DFT results

We ran HSE on CuAlSi2P4 (I-4) and found that its calculated E_g^dir is 1.63 eV.
We ran r2SCANh on Cs2K3Li3BaCaNi2As4S4 (P-1) and found that its calculated E_g^dir is 1.43 eV, its calculated band gap with SOC is 1.43 eV, its volumetric mass density is 3.58 g cm⁻³ and its formation energy with respect to competing phases is 78 meV/atom.
We ran HSE on Ge3Te2Se (P-3m1) and found that its calculated E_g^dir is 0.42 eV.
When Na5WSbSe8 (P-4) is calculated with HSE, the calculated E_g^dir is 2.22 eV.
We ran HSE on chalcopyrite BeCN2 and found that its calculated E_g^dir is 5.18 eV and its volumetric mass density is 3.38 g cm⁻³.
We ran r2SCAN+rVV10 on TlAgI2 (I4/mcm) and found that its calculated E_g^dir is 1.76 eV.
We ran HSE on half-Heusler HfIrSb (F-43m) and found that its calculated E_g^dir is 1.69 eV.
When SrAg2GeS4 (I222) is calculated with r2SCAN+rVV10, the calculated E_g^dir is 0.94 eV.
We ran HSE on BiAsO4 (P21/m) and found that its calculated E_g^dir is 5.15 eV, its calculated band gap with SOC is 4.52 eV, its volumetric mass density is 6.28 g cm⁻³ and its formation energy with respect to competing phases is -153 meV/atom. When BiAsO4 (monoclinic, P21/c) is measured, the density is 7.14 g/cm³ (298 K).
When Rb2KRh2I9 (P-3m1) is calculated with HSE, the calculated E_g^dir is 1.72 eV and the calculated band gap with SOC is 1.45 eV.
We ran HSE on Zn11SnTe8Se4 (P1) and found that its calculated E_g^dir is 1.79 eV.
When RaSe3S4 (P3) is calculated with HSE, the calculated E_g^dir is 2.27 eV.
When InGaS3 (Cmc21) is calculated with HSE, the calculated E_g^dir is 2.92 eV. As measured, InGaS3 (P61) has a band gap of 2.73 eV (imaging spectroscopic ellipsometry).
We ran HSE on TlAgMg3Te5 (P1) and found that its calculated E_g^dir is 1.57 eV and its calculated band gap with SOC is 1.33 eV.
We ran HSE on Y2Al25N27 (I-4m2) and found that its calculated E_g^dir is 2.09 eV and its calculated band gap with SOC is 2.08 eV.
When Ca2Al2O5 (Ima2) is calculated with HSE, the calculated E_g^dir is 5.30 eV.